Simulation summary

Q: What does PBE give for a film, in (10-11) orientation, of CaZn<sub>2</sub>Sb<sub>2</sub> (about 14 Å thick, with Cd for the outermost Zn)?
A: The VBM depth below vacuum is 3.9 eV.

Experimentally, bulk Sr2MgWO6 (I4/m) has an optical gap of 3.6 eV (at room temperature, from the onset of optical absorption).
Task: estimate the LDA result for double perovskite Sr<sub>2</sub>MgWO<sub>6</sub> (100) [I4/m] (11.0 Å film).
Answer: computed VBM–CBM gap 1.9 eV

Task: estimate the optB88-vdW result for a sheet of HfPtS4 [P2/m] (2 layers) (remark: doubtful: the cells may differ in a second way, such as a distortion that only some of them made, so their differences needn't come from the stated change).
Answer: E<sub>vac</sub> − E<sub>CBM</sub> 5.5 eV

Q: What does r2SCAN give for CoNiCuAl [I-4m2]?
A: The D(E) averaged from about 0.4 eV below to about 0.4 eV above E<sub>F</sub> is 0.740 states/eV per atom, the degree of spin polarisation around E<sub>F</sub> is -52.93 % and the maximum spin magnetic moment on a single atom is 1.555 Bohr magnetons.